- inverse perovskite LiBaF3: PET-MAD-S 1.6 (machine-learned potential) formation energy per atom -3.84 eV atom⁻¹
- LaPbAlSnO6 (F-43m): r2SCAN formation energy per atom -2.53 eV atom⁻¹
- BaFe2Cr2O8 (R-3): PBE+U formation energy per atom -2.08 eV atom⁻¹
- alpha-LiFePO4: LDA (remark: not the ground state) formation energy per atom -2.27 eV atom⁻¹; vs observed: formation enthalpy = -1616 kJ/mol, or -2.393 eV/atom (high-temperature drop calorimetry)
- PdAu3Sn (P3m1): PBE formation energy per atom -0.12 eV atom⁻¹
- SiGe11 (P3m1): PET-MAD-S 1.6 (machine-learned potential) formation energy per atom 0.02 eV atom⁻¹
- TbNiAs2 (P4/nmm): PBE formation energy per atom -0.88 eV atom⁻¹
- RuIrCo2 (P4/mmm): PBEsol formation energy per atom 0.08 eV atom⁻¹
- Ru4SiPb (P-6m2): PBE formation energy per atom 0.40 eV atom⁻¹
- TaMoCo3Ni3 (Pm): r2SCAN (remark: doubtful: it includes the strain energy of another functional's geometry) formation energy per atom -0.06 eV atom⁻¹
- Sn4SeSTe2 (P4/mmm): PET-OMat-S (machine-learned potential) formation energy per atom -0.31 eV atom⁻¹
- NbZr2O6 (P-3m1): r2SCAN+D3(BJ)-ATM (remark: doubtful: it includes the strain energy of another functional's geometry) formation energy per atom -3.31 eV atom⁻¹
- MgSn2ZnO4 (P4/nmm): SevenNet-l3i5 (machine-learned potential) (remark: doubtful: it includes the strain energy of another functional's geometry) formation energy per atom -1.46 eV atom⁻¹
- HfZrTi2Si4 (Pmmm): PBE (remark: doubtful: it includes the strain energy of another functional's geometry) formation energy per atom -0.49 eV atom⁻¹
- BiSbTe3, sheet: SCAN (remark: doubtful: it includes the strain energy of another functional's geometry) formation energy per atom -0.10 eV atom⁻¹
- ordered VS1.5Te0.5 (Imm2): PET-OMat-S (machine-learned potential) (remark: doubtful: it includes the strain energy of another functional's geometry) formation energy per atom -0.70 eV atom⁻¹
- Bi3PO7 (P-1): SevenNet-0+D3(BJ) (machine-learned potential) formation energy per atom -1.53 eV atom⁻¹
- CoAuAl6 (P-6m2): PET-OMat-S (machine-learned potential) formation energy per atom -0.17 eV atom⁻¹
- BiSb (F-43m): PET-OMAD-S (machine-learned potential) formation energy per atom 0.33 eV atom⁻¹
- SnSiC2 (P-6m2): LDA formation energy per atom 1.10 eV atom⁻¹
- Na3SbO3 (I-43m): r2SCAN (remark: doubtful: it includes the strain energy of another functional's geometry) formation energy per atom -1.75 eV atom⁻¹
- YSnGe (Cmcm): vdW-DF-cx (remark: doubtful: it includes the strain energy of another functional's geometry) formation energy per atom -0.63 eV atom⁻¹
- C2SiN4 (Pm): PBEsol formation energy per atom 0.08 eV atom⁻¹
- PbZn4S5 (I-4m2): PBE formation energy per atom -0.67 eV atom⁻¹